Simulation summary

| formula | space group | system | functional | remark | result | measured |
|---|---|---|---|---|---|---|
| Pd3Te8 | R-3 | at 8 GPa | MS0 | - | atomic volume 22.3 A^3/atom | - |
| UPtGa5 | P4/mmm | - | DFT (PBEsol) | not the ground state; doubtful | maximum site-projected spin moment 0.806 μ_B | ordered moment 0.24 μB (for U, neutron diffraction) |
| Sr2NiTaO6 | Fm-3m | - | CHGNet 0.3.0 (machine-learned potential) | - | arithmetic mean of the Voigt and Reuss shear moduli 48.78 GPa; aggregate Young's modulus Y (VRH) 130.4 GPa; single-crystal elastic constant C11 183.8 GPa; single-crystal elastic constant C12 107.6 GPa; single-crystal elastic constant C44 57.52 GPa; Hill-averaged Poisson ratio 0.337 | - |
| Hf3CrAl2C2 | P3m1 | in the Ti3CrAl2C2 lattice | vdW-DF | - | electronic density of states near the Fermi level (within about 0.2 eV) 0.394 states/eV per atom | - |
| Si2CP4 | Aea2 | +3.6% shear strain between [010] and [100] | HSE06 hybrid DFT | - | mean nearest-neighbour distance 1.988 Å; shortest center-to-vertex distance in the C coordination polyhedron 1.625 Å; longest C bond length in the first coordination shell 1.628 Å | - |
| GeAs4STe6 | P-3m1 | +1.5% biaxial strain parallel to (0001), zero out-of-plane strain | SCAN+rVV10 | - | strain energy E_s 4.502 meV atom⁻¹; average in-plane stress (tensile positive) 1.835 GPa | - |
| Ru2CoNiSi4 | Cmmm | (010) in-plane biaxial strain of +1.5% | SevenNet-0 (machine-learned potential) | - | atomic volume 12.1 A^3/atom | - |
| CaAuGa6 | P4/mmm | - | r2SCAN meta-GGA | - | atomic volume 19.5 A^3/atom | - |
| W5Se2 | I4/mmm | - | r2SCAN+D3(BJ) | without LO-TO splitting | highest-frequency Γ mode without LO–TO splitting 220 1/cm | - |
| ZrTiTe6 | P-1 | - | r2SCAN+D3(BJ) | - | atomic volume 28.3 A^3/atom | - |
| K3TaSeTe3 | R3m | uniaxial strain ∥ [0001]: -0.5% | revM11 | - | theoretical bandgap 6.29 eV | - |
| CO2 | Pbcn | -2.25% biaxial strain parallel to (100), zero out-of-plane strain | r2SCAN+D3(BJ) | - | theoretical minimum direct band gap 7.377 eV | - |